Computed values

SnSiO3 (Cm) by SevenNet-l3i5+D3(BJ) (machine-learned potential) => VRH shear modulus G 37.04 GPa, Hill-averaged Young's modulus 93.16 GPa, VRH Poisson's ratio 0.258, aggregate compressional wave velocity V_P 4.716 km/s, polycrystalline shear wave velocity 2.694 km/s, θ_D from the mean sound velocity 382.2 K
ordered MgS0.6Te0.4 (#119) by DFT (PBE) => heat of formation -1.16 eV atom⁻¹
Ga2Al5As7 (#5), +3% (100) biaxial strain, out-of-plane dimension fixed by DFT (PBE) => computed lowest direct bandgap 0.964 eV
MgAu2SnS4 (#82) by r2SCAN meta-GGA => computed lowest direct bandgap 0.161 eV
Nb4SiSe4, atomically thin sheet, same cell size and shape as Nb4SiTe4 by LAK => E_vac − E_F 5.38 eV
TiAsCl (#156), -1% (0001) biaxial strain by DFT-LDA => lowest zone-center optical phonon frequency (negative if imaginary) 155.6 cm-1
InGaS2 (P-6m2) by PBE+D3(BJ) => cell volume per atom 23.6 Å³/atom
CaZn2Sb2 (#164), +3% (0001) biaxial strain, out-of-plane dimension fixed by DFT-LDA => mean nearest-neighbour (NN) spacing 2.802 Å, shortest bond length from Zn to its first coordination sphere 2.703 Å, maximum first-shell bond length around zinc 2.756 Å
B2 NiMn by DFT-LDA => cell volume per atom 11.4 Å³/atom [measured: volume 13.23 Å³/atom (diffraction)]
ordered MoSSe0.5Te0.5 (#156), -3% (0001) biaxial strain by DFT-LDA => strain energy per atom 28.41 meV per atom, average in-plane stress (tensile positive) -8.237 GPa
Mn4HgPb (#187) by DFT (PBEsol) (remark: not the ground state; doubtful) => net magnetization 2.26 μB per atom
AgGaSeS (I212121) by PBE0@PBE => computed lowest direct bandgap 2.508 eV [measured: AgGaSeS (alloy, I-42d): band gap 2.33 eV (nanostructure, UV-vis absorption edge extrapolation)]
YTaCu2Si4 (#99) by MACE-MPA-0 (machine-learned potential) => C44 90.46 GPa
GePbCSn (Pmm2) by SevenNet-0 (machine-learned potential) (remark: doubtful: it relaxed to a cell whose proportions differ from the given one's by over 8%) => heat of formation 0.77 eV atom⁻¹
W2Re (#69) by PET-MAD-S 1.6 (machine-learned potential) (remark: without LO-TO splitting) => maximum zone-center phonon frequency (no LO-TO splitting) 178 cm-1
tetragonal germania, under 16 GPa pressure by MACE-MPA-0 (machine-learned potential) => cell volume per atom 9.1 Å³/atom [measured: GeO2 (P42/mnm) at ambient pressure: volume 9.26 Å³/atom (diffraction)]
RuNiSi2 (#123), under 3 GPa pressure by DFT (PBE) (remark: without LO-TO splitting) => maximum zone-center phonon frequency (no LO-TO splitting) 442 cm-1
TlTi5S8 (C2/m) by r2SCAN meta-GGA => cell length a 17.82 Å, cell parameter along the b axis 3.432 Å, unit-cell parameter c 8.897 Å, density ρ 4.417 g/cm³, mean nearest-neighbour (NN) spacing 2.492 Å, lattice angle β of the conventional cell 104.7 °
MgW (Cmmm), +1.5% biaxial strain in the (001) plane, other dimensions held by DFT (PBEsol) => mean nearest-neighbour (NN) spacing 2.738 Å, shortest bond length from Mg to its first coordination sphere 2.738 Å, maximum first-shell bond length around magnesium 3.394 Å
α-hafnium by MACE-MPA-0 (machine-learned potential) (remark: without LO-TO splitting) => maximum zone-center phonon frequency (no LO-TO splitting) 69 cm-1
PbZnF4 (#36) by DFT (PBEsol) => cell volume per atom 13.9 Å³/atom
Ba2TiTaO6 (#123) by DFT (PBEsol) (remark: doubtful) => electronic density of states near the Fermi level (within about 0.2 eV) 0.211 states/eV per atom
YSc2In2N5 (Cm), +1% biaxial strain in the (001) plane by DFT (PBEsol) => electron band mass 0.47 m_0
4H-SiC (P63mc) by MS2 => cell volume per atom 10.3 Å³/atom [measured: SiC (R3m): volume 10.35 Å³/atom (diffraction)]
Pt3PdGe2Si2 (#6), +1.6% uniaxial deformation along [100] by r2SCAN+rVV10 => electronic density of states near the Fermi level (within about 0.2 eV) 0.239 states/eV per atom
WGeSi (#8), [100] axis strained by +2.4%, remaining dimensions unchanged by DFT (PBEsol) => computed band gap 0.00 eV
iron(III) tantalate (#22), +0.8% uniaxial deformation along [100] by PET-OMat-S (machine-learned potential) => cell volume per atom 12.8 Å³/atom
Cr2AlNbSe6 (#146) by DFT-LDA => net magnetization 0.42 μB per atom
Zn2SSe (P63mc) by PET-OMat-S (machine-learned potential) => lowest zone-center optical phonon frequency (negative if imaginary) 45.88 cm-1
Ru2PtCuAl2 (P-4m2) by MACE-MPA-0 (machine-learned potential) => lowest zone-center optical phonon frequency (negative if imaginary) -104.8 cm-1
Sc2AgAl (F-43m) by DFT (PBE) => electronic density of states near the Fermi level (within about 0.2 eV) 1.424 states/eV per atom, Fermi-surface average of v_F 1.515 10⁵ m/s, C11 61.36 GPa, C12 74.31 GPa, C44 11.10 GPa, direction-averaged ω_p 2.445 eV
B2NP (#160), -2.4% (0001) biaxial strain by DFT-LDA => strain energy per atom 17.35 meV per atom, average in-plane stress (tensile positive) -13.60 GPa